Task: estimate the r²SCAN result for C3NTi4 [R-3m].
Answer: hyperbolic window width ΔE 0.00 eV, chroma in the L*a*b* color space 5, lightness index L* 71, CIELAB a* -4, CIELAB yellow-blue coordinate b* -3 and minimum plasma frequency over polarization directions 3.58 eV

Q: What does r2SCAN+rVV10, from the Fermi surface give for Cu3GeSe4 [I-42m]?
A: The average plasma frequency is 3.06 eV.

Q: What does r2SCAN+rVV10 give for Ga2Pb2S5 [Pbca]?
A: The net magnetization is 0.00 μ_B/atom.

Task: estimate the r²SCAN result for WC-type BRu.
Answer: ρ_ph(300 K) along the most conductive axis 4.98 μΩ-cm

Q: What does r2SCAN+U, with PBEsol+U's ε∞ give for Mn3Na5O10Sb2 [P1]?
A: The top of the phonon spectrum at Γ with the LO–TO correction applied is 620 cm-1 and the birefringence in the static limit is 1.859.

Q: What does HSE give for PbS4Tm2 [Pnma]?
A: The ΔH_f is -1.82 eV/atom.

Task: estimate the HSEsol result for O2Rb2Sn [P212121].
Answer: average volume per atom 23.7 A^3/atom
Experimentally, it has a volume of 24.10 Å³/atom (diffraction).

Task: estimate the GGA-PBEsol result for Ga4MnSe8Zn [P-4] (temperature: 300).
Answer: four-phonon scattering fraction for heat-carrying phonons at 300 K (BTE, PBEsol) 10.0 % and MFP above which phonons contribute half of κ_L at 300 K from the Boltzmann transport equation with PBEsol 83.3 nm

Task: estimate the r²SCAN result for Ge2O5Sr [Cmce].
Answer: κ_lat along the a axis at 300 K from the phonon Boltzmann equation in r2SCAN 4.74 W/(m·K), lattice thermal conductivity along the b axis at 300 K (BTE, r2SCAN) 2.75 W/(m·K), κ_L,c(300 K) from DFT (r2SCAN) + phonon BTE 1.71 W/(m·K), κ-weighted median phonon MFP (r2SCAN, BTE, 300 K) 7.6 nm, isotopically pure average lattice thermal conductivity at 300 K (r2SCAN, BTE) 3.09 W/(m·K) and four-phonon (4ph) share of scattering among the phonons responsible for heat transport at 300 K from the Peierls–Boltzmann equation in r2SCAN 15.5 %

Q: What does r²SCAN give for CdCrInS4 [Imma]?
A: The shear modulus G is 30 GPa and the Young's modulus (Y) is 80 GPa.

Q: What does r²SCAN give for a (011)-oriented CaO4Sn2 surface [Imma] (remark: may be polar)?
A: The surface energy is 0.99 J/m².

Q: What does r2SCAN+rVV10 give for Ga2SbAs [I-42d]?
A: The κ_lat along the a axis at 300 K from the phonon Boltzmann equation in r2SCAN is 22.67 W/(m·K), the lattice thermal conductivity along the b axis at 300 K (BTE, r2SCAN) is 22.67 W/(m·K), the κ_L,c(300 K) from DFT (r2SCAN) + phonon BTE is 19.90 W/(m·K), the κ-weighted median phonon MFP (r2SCAN, BTE, 300 K) is 184.2 nm, the isotopically pure average lattice thermal conductivity at 300 K (r2SCAN, BTE) is 22.12 W/(m·K) and the four-phonon (4ph) share of scattering among the phonons responsible for heat transport at 300 K from the Peierls–Boltzmann equation in r2SCAN is 10.0 %.